First-principles data

formula & symmetry & system & theory & remark & result & lab value \\
\hline
As2FePdSr & F222, no. 22 & uniaxial strain ε = +2.4% along [001] & DFT-LDA & - & net spin moment 0.00 Bohr magnetons per atom & - \\
CHg3N2Ti9 & P-3m1, no. 164 & - & HSE06 hybrid DFT & - & volume per atom 14.4 Å³ per atom & - \\
CoCu2 & P-3m1, no. 164 & - & DFT-LDA & - & D(E) averaged from about 0.2 eV below to about 0.2 eV above EF 0.820 states/eV per atom; Fermi velocity averaged over the Fermi surface 3.828 10⁵ m/s; spin polarization ratio near the Fermi energy -58.61 %; largest single-site spin moment (m_max) 1.594 μB & - \\
O2W & R3m, no. 160 & - & vdW-DF-cx & - & calculated band-gap energy 1.12 eV & - \\
CrFe2Ni9 & P4/mmm, no. 123 & - & WC & - & net spin moment 1.00 Bohr magnetons per atom & - \\
Ca2Cr2Cu2S5Te & Pm, no. 6 & - & WC & - & net spin moment 0.50 Bohr magnetons per atom & - \\
Al3AuZr2 & R-3m, no. 166 & - & HSE06 hybrid DFT & - & volume per atom 17.6 Å³ per atom & - \\
Cu4FeS5 & I-4, no. 82 & - & HSE06 hybrid DFT & - & D(E) averaged from about 0.2 eV below to about 0.2 eV above EF 0.271 states/eV per atom; spin polarization ratio near the Fermi energy 96.65 %; largest single-site spin moment (m_max) 3.659 μB & - \\
Ta3PdSi3 & C2/m & on the lattice of Zr3PdSi3 & r2SCAN meta-GGA & doubtful: the average over energy may be far from the value at the Fermi level itself, and can even change the other way & D(E) averaged from about 0.4 eV below to about 0.4 eV above EF 0.468 states/eV per atom & - \\
wurtzite CdTe & P63mc & +1.5% shear strain between [0001] and [11-20] & GLLB-SC & - & calculated band-gap energy 1.36 eV & CdTe (P63mc): band gap = 1.47 eV (film, UV-Vis absorption) \\
Hf3O8Zr & P-4m2, no. 115 & biaxially strained by -2% in the (001) plane & SevenNet-l3i5 (machine-learned potential) & - & E(ε) − E(0) 15.69 meV per atom; average in-plane normal stress (+ tensile, − compressive) -11.15 GPa & - \\
B20 CoSi & - & biaxially strained by +3% in the (110) plane & MACE-MPA-0 (machine-learned potential) & - & volume per atom 11.2 Å³ per atom & - \\
α-O7V2Zn2 & - & - & HSE06 hybrid DFT & - & enthalpy of formation -2.14 eV/atom & - \\
Pb2Rh & Fddd, no. 70 & - & r2SCAN meta-GGA & - & D(E) averaged from about 0.4 eV below to about 0.4 eV above EF 0.563 states/eV per atom & - \\
zinc-blende MnTe & - & - & DFT-LDA & not the ground state & elastic constant C12 28.24 GPa; elastic constant C44 10.32 GPa; largest single-site spin moment (m_max) 3.841 μB; ν_VRH 0.383; longitudinal sound speed in the polycrystalline material 2.793 km/s; isotropic aggregate VS 1.217 km/s & MnTe (F-43m): C12 = 31 GPa (film, Brillouin light scattering), C44 = 14.7 GPa (film, Brillouin light scattering); MnTe (NiAs type, P63/mmc): ordered moment = 5 μB (for Mn); MnTe (hexagonal, P63/mmc): longitudinal speed of sound = 3.32 km/s (306 K, in 40 kOe magnetic field), transverse speed of sound = 1.83 km/s (81 K, in 40 kOe magnetic field) \\
Bi2BrClO8Sb4 & I4/mmm, no. 139 & same cell size and shape as In2Sb4O8BrCl & SevenNet-l3i5 (machine-learned potential) & - & bulk modulus B 83 GPa & - \\